When TiP-type ZrP is calculated with PBEsol, at 300 K with vibrations, the V(300 K) from PBEsol including phonons is 18.27 Å3/atom. As measured, ZrP (Fm-3m) has a volume of 18.30 Å³/atom (diffraction).
When Pd₃CaP (Aea2) is calculated with PBEsol, at 300 K with vibrations, the V(300 K) from PBEsol including phonons is 17.61 Å3/atom.
When YRu2B2 (Fddd) is calculated with PBEsol, at 300 K with vibrations, the V(300 K) from PBEsol including phonons is 14.12 Å3/atom.
We ran PBEsol, at 300 K with vibrations on AlCuY (P-62m) and found that its V(300 K) from PBEsol including phonons is 18.78 Å3/atom.
We ran PBEsol, at 300 K with vibrations on AlCr₂C MAX phase and found that its V(300 K) from PBEsol including phonons is 10.89 Å3/atom.
When HgBaSbH (P3m1) is calculated with PBEsol, at 300 K with vibrations, the V(300 K) from PBEsol including phonons is 25.25 Å3/atom.
We ran PBEsol, at 300 K with vibrations on ThAlGeSi (Cmcm) and found that its V(300 K) from PBEsol including phonons is 19.91 Å3/atom.
We ran PBEsol, at 300 K with vibrations on AlY₂Si₂ (Immm) and found that its V(300 K) from PBEsol including phonons is 20.07 Å3/atom. In the lab, AlY2Si2 (Immm) shows a volume of 20.17 Å³/atom (diffraction).